Q: What does hybrid DFT (HSE06) give for HgInPS (space group R3m)?
A: The calculated smallest direct gap is 0.860 eV and the hole mass (harmonic mean over directions) is 0.191 m_e.

Q: What does PET-OMAD-S (machine-learned potential) give for Nb3Rh (space group Fm-3m)?
A: The energy of formation is -0.21 eV per atom.

Task: estimate the hybrid DFT (HSE06) result for Ga3As2Sb (space group Pmn2_1) (remark: doubtful: it includes the strain energy of another functional's geometry).
Answer: energy of formation -0.37 eV per atom

Task: estimate the hybrid DFT (HSE06) result for Sn6SeTe5 (space group C2/m).
Answer: energy of formation -0.28 eV per atom

Task: estimate the PET-OMAD-S (machine-learned potential) result for Ru3Pd3Ge2Si (space group P-6).
Answer: energy of formation -0.27 eV per atom

Task: estimate the DFT-PBEsol result for RhPt (space group R-3m).
Answer: volume 14.3 Å³ per atom

Task: estimate the PET-MAD-S 1.6 (machine-learned potential) result for CuCdGaSe3 (space group Cm).
Answer: highest zone-centre vibration of the computed cell 252.1 cm⁻¹

Q: What does MACE-MPA-0+D3(BJ) (machine-learned potential) give for CsPdO6I (space group P312) (remark: without LO-TO splitting)?
A: The top optical phonon is 593 cm⁻¹.

Q: What does DFT-PBEsol give for Sc4SnC2Se (space group P-6m2) (remark: doubtful)?
A: The resistivity from phonons at 300 K (along c) is 2792 μΩ cm.

Task: estimate the PET-OMAD-S (machine-learned potential) result for Mg3Ir2RhSi3 (space group P-62m) (remark: without LO-TO splitting).
Answer: top optical phonon 384 cm⁻¹

Q: What does DFT (LDA) give for ordered CaZn2Al0.5Ga1.5 (space group C222)?
A: The volume is 17.8 Å³ per atom.

Q: What does DFT (LDA) give for Ba2AuP (space group Fm-3m)?
A: The lowest optical phonon at the zone centre (negative if imaginary) is 67.58 cm⁻¹.

Q: What does hybrid DFT (HSE06) give for SrPbF6 (space group R-3m)?
A: The volume is 14.8 Å³ per atom.
Experiment gives SrPbF6 (P42/mmc) a volume of 15.20 Å³/atom (diffraction).

Task: estimate the PET-OMat-S (machine-learned potential) result for Hg7S3SeTe3 (space group R3m) (on the lattice of Cd7S3SeTe3).
Answer: lowest optical phonon at the zone centre (negative if imaginary) 12.17 cm⁻¹

Q: What does SevenNet-l3i5 (machine-learned potential) give for YTiNi4Ga2 (space group P-6m2)?
A: The bulk modulus is 133 GPa.

Q: What does SG4 give for Cu3O (space group P6_322)?
A: The density of states within about 0.2 eV of the Fermi level is 0.183 states/eV per atom.

Q: What does DFT-PBEsol give for ZrAuCu (space group P-6m2)?
A: The bulk modulus is 151 GPa.

Q: What does DFT (r2SCAN) give for bismuth oxytelluride (space group I4/mmm) (+0.8% biaxial strain in the (110) plane)?
A: The energy relative to the unstrained cell is 1.226 meV/atom and the mean in-plane stress, positive in tension is 1.180 GPa.

Q: What does PET-OMAD-S+D3(BJ) (machine-learned potential) give for half-Heusler TiIrSb?
A: The volume is 18.4 Å³ per atom.

Q: What does DFT (r2SCAN) give for TaPt (space group P4/mmm)?
A: The resistivity times mean free path, ρλ (in the basal plane) is 8.385 10⁻¹⁶ Ω m² and the resistivity times mean free path, ρλ (along c) is 9.856 10⁻¹⁶ Ω m².

Q: What does DFT-PBEsol give for SrCuH4 (space group I4/mcm)?
A: The lowest optical phonon at the zone centre (negative if imaginary) is -298.1 cm⁻¹.

Task: estimate the hybrid DFT (HSE06) result for wurtzite cadmium selenide (-1% biaxial strain in the (10-10) plane).
Answer: calculated band gap 1.57 eV
Experiment gives unstrained CdSe (P63mc) a band gap of 1.7 eV (300 K).

Q: What does DFT (r2SCAN) give for BaPt2As (space group I-42d) (-3% uniaxial strain along [110], other dimensions held)?
A: The density of states within about 0.2 eV of the Fermi level is 0.261 states/eV per atom and the uniaxial stress, positive in tension is -2.772 GPa.

Task: estimate the DFT-PBEsol result for In2Al3N4Sb (space group R3m).
Answer: volume 15.3 Å³ per atom

Task: estimate the PET-OMAD-S (machine-learned potential) result for WRu5 (space group P-62m).
Answer: energy of formation -0.02 eV per atom

Task: estimate the PBEsol+U result for MgZn2F6 (space group P-31m).
Answer: mean electronic relative permittivity 2.323, long-wavelength refractive index (mean over directions) 1.524 and birefringence (extraordinary less ordinary index) -0.043

Q: What does HSE03 give for CoNi5 (space group P4/mmm) (+1.6% uniaxial strain along [110], other dimensions held) (remark: doubtful: the cell isn't fully relaxed)?
A: The net moment is 1.04 μB per atom.

Q: What does hybrid DFT (HSE06) give for rhombohedral BaTiO3 (space group R3m)?
A: The calculated smallest direct gap is 4.342 eV.
Measurements on BaTiO3 (tetragonal, P4mm) find a smallest direct gap of 3.05 eV (single crystal, 298 K, from k^2 extrapolation, optical absorption edge).

Q: What does DFT (r2SCAN) give for ordered Rb0.5Li0.5Cl (space group P4/nmm) (+0.8% uniaxial strain along [001])?
A: The mean transverse strain is -0.073 %.

Q: What does RS-DDH give for La2S3 (space group R-3) (on the lattice of Lu2S3)?
A: The calculated band gap is 3.11 eV.
In experiments on unstrained La2S3 (phase not stated), the band gap is 2.77 eV.

Task: estimate the DFT (r2SCAN) result for Ba2AlBiO6 (space group Fm-3m).
Answer: volume 13.4 Å³ per atom

Task: estimate the MACE-MPA-0+D3(BJ) (machine-learned potential) result for MgZnGeO4 (space group Imma).
Answer: bulk modulus 149 GPa